DFT results

Calculations on rosiaite-type SrSb2O6 with DFT (r2SCAN) yield a volume per atom of 14.5 Å³/atom. In the lab, it shows a volume of 14.35 Å³/atom (294 K, diffraction).
Calculations on KIr4O8 (I4/m) (-1% biaxial strain in the (001) plane) with PET-OMAD-S (machine-learned potential) yield a volume per atom of 11.8 Å³/atom. In experiments on unstrained KIr4O8 (I4/m), the volume is 12.23 Å³/atom (110 K, diffraction).
Calculations on rock-salt PbSe with DFT (PBEsol) yield a volume per atom of 28.4 Å³/atom. As measured, PbSe (Fm-3m) has a volume of 28.71 Å³/atom (diffraction).
Calculations on ordered Hf0.75Zr0.25N (Cmmm) (-1% biaxial strain in the (001) plane) with SevenNet-0 (machine-learned potential) yield a volume per atom of 11.7 Å³/atom.